Calculated properties

[PBEsol] SrZnPF (P4/nmm) (remark: doubtful): static relative permittivity = 16.8
[PBE] ordered Zr0.25Hf0.75O2 (C222): static relative permittivity = 14.1
[LDA] K4CdP2 (R-3m), +3% uniaxial strain along [0001], other dimensions held (remark: doubtful): static relative permittivity = 8.5
[PBEsol] RbAgS (P4/nmm) (remark: doubtful): static relative permittivity = 15.9
[PBEsol] Hf2SnGeO8 (Cmm2): static relative permittivity = 21.3
[PBEsol] ordered Sc0.5In0.5N (R-3m): static relative permittivity = 42.6
[PBE] ordered Mg0.5Cd0.5S (P3m1), +0.5% uniaxial strain along [1-100]: static relative permittivity = 8.1
[PBE] hexagonal La2O3 (P-3m1), +2% uniaxial strain along [0001], other dimensions held: static relative permittivity = 34.2; vs measured: unstrained La2O3 (hexagonal, P-3m1): static permittivity 30
[PBE] antifluorite Li2Se (Fm-3m): static relative permittivity = 8.2
[PBE+D2] rock-salt NaCl: static relative permittivity = 4.5; vs measured: static permittivity 5.62 (293 K, at 2 MHz)
[PBE] SnSi7C8 (R3m): static relative permittivity = 11.0
[PBE] BiSbO4 (Cmmm), +2.4% uniaxial strain along [001], other dimensions held: static relative permittivity = 26.7; vs measured: unstrained BiSbO4 (C2/c): static permittivity 19.3 (powder, microwave dielectric measurement)
[PBEsol] hexagonal InGaO3, +2% biaxial strain in the (0001) plane: static relative permittivity = 13.4
[PBEsol] ordered Mg0.5Cd0.25Zn0.25Se (R-3m) (remark: doubtful): static relative permittivity = 33.8
[PBE] 2H-ScCuO2 (P63/mmc): static relative permittivity = 14.1
[PBEsol] K4ZnP2 (R-3m), +3% biaxial strain in the (0001) plane (remark: doubtful): static relative permittivity = 9.3
[PBE] ordered MgSe0.25Te0.75 (P3m1), +1% biaxial strain in the (0001) plane: static relative permittivity = 8.2
[r²SCAN] ordered Mg0.5Zn0.5O (C2/m), +1% uniaxial strain along [010]: static relative permittivity = 16.0
[PBE+D3(BJ)] MoSeS (P-3m1), +3.6% biaxial strain in the (0001) plane, other dimensions held (remark: doubtful): static relative permittivity = 14.3
[PBE] α-CsCl (Pm-3m), -1.5% biaxial strain in the (111) plane: static relative permittivity = 9.8; vs measured: unstrained CsCl (Pm-3m): static permittivity 7.2 (table mostly at 300 K)
[PBEsol] ZnSiN2 (R3m) (remark: doubtful): static relative permittivity = 10.8
[PBEsol] YGaAl2N4 (P3m1): static relative permittivity = 11.4
[PBE] ordered Hf0.75Ti0.25O2 (I-42m): static relative permittivity = 45.3
[PBEsol] ordered Hf0.5Zr0.5NF (P-4m2), +1% uniaxial strain along [110]: static relative permittivity = 32.5
[PBEsol] AlBN2 (P-4m2), +2.4% shear strain between [100] and [001]: static relative permittivity = 10.3
[PBEsol] wurtzite BeO (P63mc), +3% uniaxial strain along [11-20], other dimensions held: static relative permittivity = 7.4; vs measured: unstrained BeO (wurtzite, P63mc): static permittivity 6.5 (293 K, at 1 MHz)
[PBEsol] rosiaite (PbSb2O6), +0.8% biaxial strain in the (10-10) plane: static relative permittivity = 17.8
[PBE] 2H-LiNbS2 (P63/mmc), at 2 GPa: static relative permittivity = 15.0
[PBE] CaTiO3 (P4mm): static relative permittivity = 21.2; vs measured: CaTiO3 (Pnma): static permittivity 175
[PBE] B3 AlAs: static relative permittivity = 11.6; vs measured: static permittivity 10.06 (300 K)
[PBE] LiBeP (P4/nmm): static relative permittivity = 15.2
[PBE] zinc-blende GaN (F-43m): static relative permittivity = 11.0; vs measured: static permittivity 9.3 (zincblende)